compound, symmetry, system, method, remark, result, measured
ferroelectric orthorhombic ZrO2, -, -, PET-OMat-S (machine-learned potential), -, volume 12 Å³ per atom, volume = 11.28 Å³/atom (diffraction)
W2MoSi6, No. 69, -, DFT (PBE), -, density of states within about 0.4 eV of the Fermi level 0.127 states/eV per atom, -
WMoAl10, No. 149, "Sn on the Al site (site 3 of 5), 1 of 30 replaced", MACE-MPA-0 (machine-learned potential), -, substitution energy 1.1 eV, -
(010)-oriented GaAl2Sb3 surface, No. 44, d_slab = 19.8 Å, DFT (PBE), -, surface energy 0.6 J/m², -
HfZr7C6N2, C2/m, -, r2SCAN meta-GGA, -, density of states within about 0.4 eV of the Fermi level 0.175 states/eV per atom; energy of mixing from HfZr7N8 and HfZr7C8 in the C2/m structure -51.97 meV/atom, -
(010)-oriented Pb3Cd2Se5 surface, No. 12, d_slab = 6.0 Å, DFT-LDA, -, calculated smallest direct gap 1.273 eV, -
Hf4PtCd, No. 12, -, DFT (PBE), -, density of states within about 0.2 eV of the Fermi level 0.606 states/eV per atom, -
SbNbO4, Pna21, "Sn substituting for Sb, 12.5% Sn", r2SCAN meta-GGA, doubtful, largest spin moment on one atom 0.111 μB, -
TiTaAl2, Pmmm, "Hf substituting for Ta, 1 in 8", DFT (PBEsol), -, density of states within about 0.4 eV of the Fermi level 0.665 states/eV per atom, -
Ga2TeSe, P3m1, -, r2SCAN+D3(BJ), -, hole mass (harmonic mean over directions) 0.203 m_e, -
Zr2TiMoSi4, No. 6, -, r2SCAN meta-GGA, -, density of states within about 0.4 eV of the Fermi level 0.504 states/eV per atom, -
diamond cubic Si, Fd-3m, "neutral Si vacancy, 54-atom cell, from the pure elements", modified Tersoff (force field), -, formation energy 2.8 eV, "Si (Fd-3m): vacancy formation energy = 4 eV (high-purity bulk, annealed in hydrogen)"
(11-20)-oriented hexagonal LiO surface, -, d_slab = 4.7 Å, DFT (PBE), -, ionization potential 4.4 eV, -
Ni3Ga, Pm-3m, "(111) surface, 8.3 Å film", DFT (PBE), -, surface energy 1.6 J/m², -
NiFe, R-3m, "(11-20) surface, 6.3 Å film", DFT (PBE), -, mean distance to the nearest neighbour 2.435 Å; distance between the film's outermost nuclei 4.951 Å; shortest distance between two atoms 2.387 Å, -
LaSbTe, -, "(100) film, about 9 Å thick (on the ordered crystal's own axes), with P for the outermost Te", DFT (PBE), -, calculated band gap 0.0 eV, -
CaTaO3, No. 221, -, DFT (PBEsol), -, volume 13 Å³ per atom, -
Heusler MnRh2Sn, No. 225, -, r2SCAN meta-GGA, -, density of states within about 0.2 eV of the Fermi level 0.297 states/eV per atom; mean Fermi velocity 6.180 10⁵ m/s; spin polarisation near the Fermi level 57.04 %; largest spin moment on one atom 3.992 μB, -
SiO2, -, "(110) film, thickness of about 9 Å, with substitution of the outermost O by S", optB88-vdW, -, work function 4.0 eV, -
(110)-oriented zinc-blende GaP surface, No. 216, d_slab = 3.8 Å, DFT (PBEsol), -, ionization potential 5.6 eV, ionisation energy = 6.01 eV ((110) face)
(010)-oriented SnS surface, No. 62, d_slab = 4.0 Å, DFT (PBEsol), -, mean distance to the nearest neighbour 2.549 Å; distance between the film's outermost nuclei 1.937 Å; shortest distance between two atoms 2.549 Å, -
(100)-oriented Mo2AsP surface, No. 31, d_slab = 9.8 Å, WC, -, density of states within about 0.2 eV of the Fermi level 0.629 states/eV per atom, -
(110)-oriented NaCl-type SnSe surface, -, d_slab = 10.5 Å, DFT (PBEsol), -, mean distance to the nearest neighbour 2.863 Å; distance between the film's outermost nuclei 8.147 Å; shortest distance between two atoms 2.829 Å, -
(0001)-oriented InGaO3 surface, No. 148, d_slab = 18.8 Å, PBE+D3, -, ionization potential 6.2 eV, -
(101)-oriented CuO surface, No. 131, d_slab = 7.6 Å, DFT (PBEsol), -, mean distance to the nearest neighbour 1.856 Å; distance between the film's outermost nuclei 6.056 Å; shortest distance between two atoms 1.819 Å, -
CdCl2, -, "neutral vacancy on the Cd sublattice in a sheet, 36-atom supercell", WC, -, net spin moment of the cell 2 μB; largest spin moment on one atom 0.249 μB, -
Hf3W3Sb2, No. 155, "Ge on the Sb site, 25% Ge-doped", DFT (PBEsol), -, lattice constant a 7.386 Å; lattice constant c 9.104 Å; mean distance from the doped site to its 12 nearest neighbours 2.868 Å; change in volume per atom -1.549 %, -
Ti3GeO8, No. 10, "neutral vacancy on the Ti sublattice (site 1 of 2), 48-atom supercell", DFT (PBE), "doubtful: the moment doesn't fit the electron count, so bands are partly filled on this k-mesh", net spin moment of the cell 2.452 μB; largest spin moment on one atom 0.501 μB, -
rhombohedral Th2Co17, -, "neutral vacancy on the Co sublattice (site 3 of 4), supercell size: 38 atoms, chemical potential limit: Co-rich", DFT (PBEsol), -, formation energy 1.7 eV, -
(010)-oriented TaNb2C3 surface, No. 71, d_slab = 8.9 Å, r2SCAN meta-GGA, -, density of states within about 0.2 eV of the Fermi level 0.358 states/eV per atom, -
Ge5Si, No. 156, "As on the Si site (site 2 of 2), 1 of 6 replaced", DFT-LDA, doubtful, net spin moment of the cell 0.000 μB; largest spin moment on one atom 0.000 μB, -
(001)-oriented Ti4VCN4 surface, No. 71, d_slab = 14.9 Å, DFT (PBE), -, density of states within about 0.2 eV of the Fermi level 0.404 states/eV per atom, -